formula	symmetry	theory	result	experiment
Hf₃ScTi₄Sb₄	#107	HSE06 hybrid DFT	D(E) averaged from about 0.4 eV below to about 0.4 eV above E_F 0.463 states/eV per atom	-
La₂Fe₂Si₂C	#12	r²SCAN+rVV10	D(E) averaged from about 0.4 eV below to about 0.4 eV above E_F 0.483 states/eV per atom	-
Nb3GaC2	P63/mmc	vdW-DF-cx	D(E) averaged from about 0.4 eV below to about 0.4 eV above E_F 0.313 states/eV per atom	-
MnGa₄	#229	r2SCAN meta-GGA	D(E) averaged from about 0.4 eV below to about 0.4 eV above E_F 0.244 states/eV per atom; maximum site-projected spin moment 1.977 μ_B	ordered moment = 0.8 μB (for Mn, at 1.5 K, by neutron powder diffraction, on a polycrystal)